Calculated properties

formula; symmetry; experimental value; method; remark; result
Bi2 Fe1 Pd9; P4/mmm; -; r²SCAN; -; "average Bader volume per Fe atom 11.1 Å3; average Bader volume per Pd atom 16.3 Å3; average Bader volume per Bi atom 18.6 Å3"
Bi1 Li4 S8 Sc3; R-3m; -; r²SCAN; -; "average Bader charge of Li 0.91 e; average Bader charge of Bi 1.41 e; average Bader charge of Sc 1.88 e; average Bader charge of S -1.34 e"
Ga1 H1 Na1 Sb1; P3m1; -; r²SCAN; -; "formation energy relative to the convex hull 15 meV per atom; cohesive energy 2.52 eV/atom; density 4.15 g/cm³; energy of formation including the spin-orbit interaction -0.321 eV/atom"
Cl6 Fe1 Ga2; C2/c; -; r2SCAN+U+rVV10; -; "principal EFG component Vzz at the Fe site 13.4 ×10²¹ V/m²; EFG asymmetry parameter η at the Fe site 0.27; principal EFG component Vzz at the Ga site -11.2 ×10²¹ V/m²; EFG asymmetry parameter η at the Ga site 0.62; Ga quadrupolar coupling magnitude 46.4 MHz; highest zero-field quadrupole resonance frequency of the Ga nuclei 24.7 MHz"
K5OI2Br; Immm; -; r2SCAN+rVV10; -; "electron DOS mass mde 0.39 m_0; effective density of states in the conduction band at 300 K 6.2e+18 cm⁻³; energy distance from the lowest conduction band to the next 1.52 eV; mh* 2.0 m_0; effective hole mass for density of states calculations 6.7 m_0; valence band effective density of states Nv at 300 K 4.4e+20 cm⁻³"
Cr5 Ga1 Ir6; Immm; -; r²SCAN; -; "average Bader volume per Cr atom 9.4 Å3; average Bader volume per Ir atom 17.8 Å3; average Bader volume per Ga atom 10.2 Å3"
MAX-phase Hf2GeC; -; -; r²SCAN; -; density of states at the Fermi level 0.35 per eV per atom
F4 Zr1; P21/c; -; r²SCAN; -; "average Bader charge of Zr 2.93 e; average Bader charge of F -0.73 e"
HfTiRuRh; P4mm; -; r²SCAN; -; "shortest Ti–Ru bond length 2.69 Å; shortest Ti–Rh bond length 2.71 Å; shortest Hf–Ru bond length 2.78 Å"
Gd1 Se4 Tl1; P4/nbm; -; r2SCAN+rVV10; -; "Se 4p electron count per atom (filled states) 4.3; band center ε_4p − E_VBM of occupied Se states -3.16 eV"
Fe5 Ir1 Ni2; I4/mmm; -; r²SCAN; -; "Ni local moment 0.89 μ_B; Ir local moment 0.81 μ_B"
Br6 In2 K3 Na1; C2/m; -; r2SCAN+rVV10; -; computed electronic band gap 3.06 eV
CaFe2O4-type BaHo2O4; -; -; r2SCAN shifted to the HSE06 gap; -; "static index of refraction (electronic only) 1.95; ε∞ 3.80; RI at 589 nm 1.98; long-wavelength Δn 0.024; Δn(589 nm) 0.026; νd 43"
AuCu3-type YPt3; -; formation enthalpy = -348 kJ/mol (give or take 0.021, by direct synthesis calorimetry); r²SCAN; -; formation energy -1.06 eV/atom
Au1 Co1 F5; C2/c; -; r2SCAN+U; elastically unstable; elastic modulus c46 -4.2 GPa
Ti2TaAu; P4/mmm; -; r²SCAN; -; "unscreened Drude plasma energy 5.16 eV; smallest eigenvalue of the unscreened plasma frequency tensor 4.18 eV; ħω of the lowest plasmon 13.94 eV; −ε1/ε2 at 633 nm 0.19; solar absorptance αs (opaque) 39 %; visible light transmittance of a 10 nm film 25 %"